formula & symmetry & method & remark & result & measured \\
\hline
chromic fluoride (CrF$_3$) & R-3c & BEEF-vdW & in its own antiferromagnetic order & net spin moment 0.00 μB per atom & - \\
Tl2Cu2SnS4 & Ibam & vdW-DF-cx & - & calculated energy band gap 0.08 eV & band gap 1.4 eV (powder) \\
C$_2$CeNi & Amm2 & RPBE & - & formation energy -0.21 eV per atom & - \\
w-indium mononitride & - & B3LYP & - & compression modulus 130 GPa & bulk modulus 126 GPa (wurtzite) \\
cobalt triantimonide skutterudite & - & rVV10 & - & longitudinal sound velocity 4.56 km/s; v$_T$ 2.72 km/s; Debye temperature θ$_D$ 307 K & longitudinal speed of sound 4590 m/s (skutterudite), transverse speed of sound 2.83 km/s (skutterudite, 298 K, 99% dense), Debye temperature 307 K (skutterudite, 298 K, from elastic constants, 99.5% dense) \\
beryllium aluminium silicate (Be$_3$Al$_2$Si$_6$O$_{18}$) & P6/mcc & MS2 & - & unit-cell edge length a 9.209 angstrom; c-axis length 9.204 angstrom & a = 9.21, c = 9.2 Å (beryl) \\
Ce3Pd3Bi4 & I-43d & MS2 & - & site-resolved spin magnetic moment of Ce 0.00 μB & - \\
pyrite-type NiS2 & Pa-3 & optB88-vdW & - & formation energy -0.34 eV per atom & formation enthalpy -34 kcal/mol (298 K) \\